r2SCAN+D3(BJ) run on C₁₀H₈Cl₂F₂N₂Pt (space group P-1, #2), at 1 GPa finished: cell volume per atom = 10.8 Å^3/atom; vs experimental value: C10H8Cl2F2N2Pt (P-1) at ambient pressure: volume 11.95 Å³/atom (150 K, diffraction)
DFT-PBEsol run on W3MoO12 (space group I4mm), -1.2% uniaxial strain along [100] (remark: doubtful) finished: imaginary part of the refractive index at 589 nm = 0.515
r2SCAN+D3(BJ) run on tin(IV) sulfide (space group R-3m, #166), at 4 GPa finished: cell parameter a = 3.610 Å, cell parameter along the c axis = 49.95 Å, mass density = 4.846 g/cm^3, average nearest-neighbor distance ⟨dNN⟩ = 2.545 Å, shortest S–neighbor distance in the first coordination shell = 2.544 Å, longest center-to-vertex distance in the S coordination polyhedron = 2.546 Å; vs experimental value: SnS2 (hexagonal, P-3m1) at ambient pressure: density 4.5 g/cm³; SnS2 (rhombohedral R-3m) at ambient pressure: a = 3.64, c = 53 Å
DFT-HSE06 run on Y₃ScGeBiSe₂ (space group Pm, #6) finished: E_f = -1.50 eV atom⁻¹
DFT-r2SCAN run on Ba₂Pd₄AuSb₃ (space group P-4m2, #115) finished: cell parameter a = 4.753 Å, cell parameter along the c axis = 10.61 Å, mass density = 8.742 g/cm^3, average nearest-neighbor distance ⟨dNN⟩ = 2.864 Å
DFT-PBEsol run on MgPtO₃ (space group P6₃22, #182) (remark: without LO-TO splitting) finished: top zone-centre optical mode = 609 cm^-1
DFT-r2SCAN run on SrAu₃Ga₂ (space group P6/mmm, #191) finished: incompressibility = 86 GPa
WC run on CoPd₂ (space group Cmcm, #63), 90-degree spiral spin configuration finished: electronic density of states near the Fermi level (within about 0.4 eV) = 1.592 states/eV per atom, maximum local spin moment = 1.983 μB, total energy relative to the calculation initialised with parallel magnetic moments = 191.0 meV per Co atom
DFT-HSE06 run on ordered Cd₀.₃₇₅Hg₀.₁₂₅Zn₀.₅Se (space group R3m, #160) finished: cell volume per atom = 26.1 Å^3/atom
PET-MAD-S 1.6 (machine-learned potential) run on K3BSb2 (space group C2/c) finished: cell volume per atom = 37.2 Å^3/atom
PET-OMat-S (machine-learned potential) run on MgCdHgS₃ (space group C222, #21) finished: Hill shear modulus = 17.99 GPa, E_VRH = 48.44 GPa, maximum zone-centre vibrational frequency of the computational cell = 333.2 cm^-1, ΔE relative to the Imm2 configuration = 0.391 meV per atom, νH = 0.346, aggregate compressional wave velocity VP = 4.020 km/s
DFT-PBEsol run on niobia (space group Pmma, #51), (001) plane strained biaxially by +2%, remaining dimensions unchanged finished: theoretical Eg = 1.25 eV; vs experimental value: Nb2O5 (phase not stated): band gap 3.4 eV (n-type)
HSE12s run on Cu2ZnO4 (space group Fd-3m) finished: maximum local spin moment = 1.079 μB
DFT-PBEsol run on cobalt distannide (space group I4/mcm, #140), uniaxially strained by -2.25% along [001], zero transverse strain finished: electronic density of states near the Fermi level (within about 0.2 eV) = 0.453 states/eV per atom, E_strain = 6.351 meV per atom, uniaxial stress σ (positive in tension) = -5.362 GPa
DFT-r2SCAN run on CuSnBi (space group R-3m, #166), at 6 GPa finished: change in cell volume = -7.938 %
DFT-r2SCAN run on Co₆TiSi₄ (space group P-6m2, #187) finished: electronic density of states near the Fermi level (within about 0.4 eV) = 0.682 states/eV per atom